Computed values

We ran BEEF-vdW on the Li-Mn-Au compound LiMnAu2 (space group Fm-3m) (parallel spin configuration) and found that its density of electronic states g(E) within roughly 0.4 eV on either side of the Fermi level is 0.457 states/eV per atom, its spin polarization near the Fermi level is -48.61 % and its maximum spin magnetic moment on a single atom is 4.041 μ_B.
We ran PET-MAD-S 1.6 (machine-learned potential) on HfTaNbWSi2 (space group Amm2) and found that its bulk modulus B0 is 181 GPa.
When C2H7N3O2 (space group P-1) (external pressure of 1 GPa) is calculated with r2SCAN+D3(BJ) (remark: doubtful: two programs disagree under rVV10), the a is 4.179 angstrom and the c-axis length is 8.326 angstrom. In the lab, C2H7N3O2 (P-1) shows a = 4.345, b = 6.295, c = 8.543 Å (single crystal, 293 K, single-crystal X-ray diffraction, on the paper's own axes).
We ran BEEF-vdW on Ag6PNbS8 (space group P-4m2) and found that its theoretical lowest direct band-gap energy E_dir is 1.639 eV.
We ran SevenNet-l3i5 (machine-learned potential) on ordered Mg3Si0.5Ge1.5 (space group Imma) and found that its formation energy is -0.10 eV atom⁻¹.
When the Ta-Co-Ni-Al compound TaCoNiAl5 (space group Pmm2) (lattice parameters set to TaNbNiAl5 values) is calculated with DFT-r2SCAN, the average distance from each atom to its closest neighbor is 2.639 angstrom and the average Co-site bond length (12 nearest neighbors) is 2.733 angstrom.
We ran HSE06+D3(BJ) on ScAl2B5N8 (space group P3m1) and found that its V/N is 10.3 Å³/atom.
When the Al-Mo-Ru compound Al3MoRu2 (space group P4/mmm) is calculated with DFT-r2SCAN, the elastic modulus C33 is 296.1 GPa, the elastic modulus C44 is 129.9 GPa, the ν_VRH is 0.277, the longitudinal wave speed cL in a polycrystal is 6.785 km s⁻¹, the polycrystalline shear wave velocity is 3.768 km s⁻¹ and the elastic Debye temperature θD is 519.7 K.